Compound & Symmetry & Case & Method & Remark & Result & measured \\
\hline
InGaNAs & R3m & - & r2SCAN & - & N(EF) 0.081 states/eV per atom & - \\
VCoSr2O6 & P4/mmm, tetragonal & - & PBEsol+U & - & electronic density of states near the Fermi level (within about 0.2 eV) 0.105 states/eV per atom; spin polarization near the Fermi level 70.74 %; maximum atom-resolved spin moment 2.023 μ_B & - \\
Zn4SSe2Te & Pm, monoclinic & - & PET-OMat-S (machine-learned potential) & - & heat of formation -0.64 eV per atom & - \\
alpha-SnCN2H5I3 & Amm2 & +1.5% uniaxial strain along [010] & r2SCAN & - & lattice constant a 6.461 Å; b 8.906 Å; length of lattice vector c 8.993 Å; mass per unit volume 3.494 g cm⁻³; mean nearest-neighbour distance 1.697 Å; minimum distance from Sn to its nearest neighbors 2.979 Å & SnCN2H5I3 (Amm2): a = 6.329, b = 8.955, c = 8.946 Å (340 K, diffraction, on the paper's own axes) \\
NaCl-type WN & - & - & PW91 & - & electronic density of states near the Fermi level (within about 0.2 eV) 0.658 states/eV per atom; average electron speed at the Fermi level 8.126 10⁵ m/s & - \\
VHf3Si8 & C222, orthorhombic & - & PET-OMat-S (machine-learned potential) & - & softest optical mode frequency at q = 0 (negative if unstable) 118.8 cm⁻¹ & - \\
SiO2 & C2221, orthorhombic & ε_biax = +2% in the (001) plane, all other strains zero & non-SCC DFTB (tight binding) & - & strain-induced change in total energy 2.667 meV atom⁻¹; half-trace of the in-plane stress tensor (compression negative) 1.554 GPa & - \\
ordered Hf0.75Zr0.25Se2 & C2/m, monoclinic & +2% biaxial strain parallel to (100) & HSE06 & - & theoretical E_gap 1.17 eV & - \\
Cu3Ni4Co3 & P3m1, trigonal & -1% biaxial strain parallel to (0001) & r2SCAN & - & electronic density of states near the Fermi level (within about 0.2 eV) 0.719 states/eV per atom; spin polarization near the Fermi level -58.45 %; maximum atom-resolved spin moment 1.999 μ_B & - \\
TaMoO4 & P21/c & - & MACE-MPA-0 (machine-learned potential) & - & softest optical mode frequency at q = 0 (negative if unstable) -53.50 cm⁻¹ & - \\
PtHfSe4 & P-3m1, trigonal & in the TiPtSe4 lattice & PBE & - & electronic density of states near the Fermi level (within about 0.4 eV) 0.170 states/eV per atom & - \\
tetragonal BaTiO3 & P4mm & +2.4% biaxial strain in the (110) plane & PBE & doubtful & effective mass of electrons 0.69 m_e & BaTiO3 (P4mm): electron mass 6.5 m_e (n-type) \\
InLiCs2Br6 & P4/mmm, tetragonal & P4/mmm-type order, 33% pairs of dissimilar atoms & optB86b-vdW & doubtful: it includes the strain energy of another functional's geometry & E − E(Fm-3m ordering) 64.24 meV atom⁻¹ & - \\
ordered MoSe0.5Te1.5 & P-6m2, hexagonal & +1% biaxial strain parallel to (0001) & LDA & - & theoretical minimum vertical band gap 0.438 eV & - \\
moncheite (PtTe2) & - & - & vdW-DF & doubtful: it relaxed to a cell whose proportions differ from the given one's by over 8% & volume per atom 28.8 A^3/atom & volume 24.43 Å³/atom (diffraction) \\
SnAgNi2 & Fm-3m, cubic & - & PBE & - & heat of formation -0.03 eV per atom & - \\
Ca2PI & R-3m, rhombohedral & - & GLLB-SC & - & direction-averaged hole mass mh (harmonic mean) 0.806 m_e & - \\
wurtzite AlP & P63mc & on the lattice of GaP & HSE06 & - & theoretical E_gap 2.78 eV & unstrained AlP (F-43m): band gap 2.45 eV (300 K, indirect absorption edge) \\
HgCd3S3Te & Cm & on the lattice of HgZn3S3Te & HSEsol & doubtful: a control may not isolate what it is meant to, or may not be quite as described & theoretical E_gap 0.92 eV & - \\
MgZnO2 & Pmc21 & +1% uniaxial strain along [100] & PBEsol & - & total (electronic + ionic) dielectric constant 7.6 & - \\
V2ZrSSe5 & P3m1, trigonal & - & PBE+D3(BJ) & - & net magnetization 0.22 μB/atom & - \\
HfSi & Cmmm & - & LDA & - & electronic density of states near the Fermi level (within about 0.2 eV) 0.421 states/eV per atom; average electron speed at the Fermi level 5.334 10⁵ m/s & - \\
L11 CuNi & - & - & PBE & doubtful: it includes the strain energy of another functional's geometry & ΔE (vs. P4/nmm phase) -2.97 meV atom⁻¹ & - \\
MoWN2I2 & P-6m2, hexagonal & - & vdW-DF-cx & - & theoretical E_gap 0.00 eV & - \\